Computed values

W3VN4 (space group P3m1) / DFT-r2SCAN / net spin moment: 0.11 Bohr magnetons per atom
Y2Mn2CoNiGe4 (space group C222) / DFT-PBEsol / net spin moment: 0.50 Bohr magnetons per atom
PtMnS4 (space group P2/m) / DFT-HSE06 (remark: not the ground state) / net spin moment: 0.50 Bohr magnetons per atom
Mn3Pt2 (space group P4/mmm) / DFT-r2SCAN (remark: not the ground state) / net spin moment: 2.58 Bohr magnetons per atom
Cu3Ni (space group Pm-3m), on the lattice of Cu3Al / LAK / net spin moment: 0.04 Bohr magnetons per atom
TiFeCoSi (space group F-43m) / DFT-r2SCAN / net spin moment: 0.25 Bohr magnetons per atom; vs measured: saturation moment per atom 0.3108 μB (magnetometry)
ZrVS3Te (space group P3m1) / vdW-DF2 / net spin moment: 0.19 Bohr magnetons per atom
Ti4CoPd (space group P4/mmm) / DFT-HSE06 / net spin moment: 0.12 Bohr magnetons per atom